WHfN2 (#164), -0.5% isotropic strain within the (10-10) plane
functional: PBEsol
lattice constant c: 5.806 Å
mass density: 15.25 g/cc
average nearest-neighbor distance ⟨dNN⟩: 2.202 Å
min. W–1NN distance: 2.186 Å
maximum first-shell W–neighbour separation r_max: 2.187 Å
out-of-plane strain normal to (10-10): 0.402 %

CsCl-type LiF, under an applied pressure of 6 GPa
functional: HSE06@PBE
calculated min. direct gap: 11.54 eV
experiment: LiF (Fm-3m) at ambient pressure: band gap = 13.6 eV (direct, at zone centre)

Sr2HfZrO6 (P4/mmm), at 2.5 GPa
functional: SevenNet-l3i5 (machine-learned potential)
mean atomic volume: 14.3 Å3/atom

CdGeBr6 (#146)
functional: PBE+D3(BJ)
compression modulus: 14 GPa

Ni2Fe3 (#123), +1% isotropic strain within the (001) plane
functional: PBEsol
mean atomic volume: 10.9 Å3/atom

GaInO3 (#8)
functional: PBEsol
mean atomic volume: 12.0 Å3/atom
experiment: GaInO3 (P63/mmc): volume = 11.42 Å³/atom (diffraction)

β-tin Si
functional: GFN1-xTB (tight binding)
remark: without LO-TO splitting
highest Γ-point phonon frequency: 291 1/cm
experiment: Si (Fd-3m): highest zone-centre phonon = 520 cm⁻¹ (Raman scattering)

YScLi2S4 (#12)
functional: GW (G0W0 from PBE)
calculated band-gap energy: 3.19 eV

GaCd3N (#221)
functional: PET-OMat-S (machine-learned potential)
mean atomic volume: 20.2 Å3/atom

Ga3PSb2 (#44)
functional: PBE
mean atomic volume: 26.6 Å3/atom

MoWNb2Se8 (#25), under uniaxial strain of -2.25% in the [001] direction
functional: r²SCAN+D3(BJ)
calculated band-gap energy: 0.00 eV

AlInN2 (#156), under uniaxial strain of +1.5% in the [0001] direction
functional: PBEsol
lowest q = 0 optical phonon frequency ν_opt (minus sign if imaginary): 142.4 1/cm

CSi7 (#6)
functional: r2SCAN
mass density: 2.499 g/cc
average nearest-neighbor distance ⟨dNN⟩: 2.137 Å
unit-cell edge length a: 6.038 Å
b: 3.623 Å
lattice constant c: 6.337 Å
β (conventional cell): 90.40 °

beta-Si3N4 (#176), +2% (0001) biaxial strain, out-of-plane dimension fixed
functional: GFN1-xTB (tight binding)
effective mass of electrons: 1.25 m_e
experiment: Si3N4 (amorphous): electron mass = 0.5 m_e (film, approximate value)

FeTiBi2O6 (#38), -4.5% isotropic strain within the (001) plane
functional: PBE
magnetic moment: 0.40 μB/atom

SnGaAlCd3O8 (#8), -1% isotropic strain within the (010) plane
functional: SCAN
calculated band-gap energy: 1.06 eV

Hf3Ta2NbC6 (C2/m), +2% biaxial strain in the (001) plane
functional: PBE
unit-cell edge length a: 17.06 Å
b: 3.280 Å
lattice constant c: 5.546 Å
mass density: 12.10 g/cc
average nearest-neighbor distance ⟨dNN⟩: 2.279 Å
min. Hf–1NN distance: 2.316 Å

TiW2HfO8 (#65)
functional: PBE
mean density of states in a window of roughly ±0.4 eV centred on EF: 0.419 states/eV per atom

AuSrAs (#194), +3% isotropic strain within the (10-10) plane
functional: PBE
lattice constant c: 8.864 Å
mass density: 7.503 g/cc
average nearest-neighbor distance ⟨dNN⟩: 2.864 Å
min. Sr–1NN distance: 3.370 Å
maximum first-shell Sr–neighbour separation r_max: 3.474 Å
out-of-plane strain normal to (10-10): -1.695 %

Y2BiO2 (I4/mmm), +1.5% biaxial strain in the (001) plane
functional: LDA
mean atomic volume: 19.4 Å3/atom

CdPbS2 (#156), under an applied pressure of 3 GPa
functional: PBEsol
mean atomic volume: 27.3 Å3/atom

TiSc2SiO7 (#8), under uniaxial strain of +0.5% in the [100] direction
functional: PBEsol
mean atomic volume: 12.2 Å3/atom

Zr2SrBaO6 (#123)
functional: rigid-ion Morse (force field)
mean atomic volume: 14.6 Å3/atom

TiSiO4 (#65), +1.6% isotropic strain within the (001) plane
functional: HSE06
calculated band-gap energy: 2.66 eV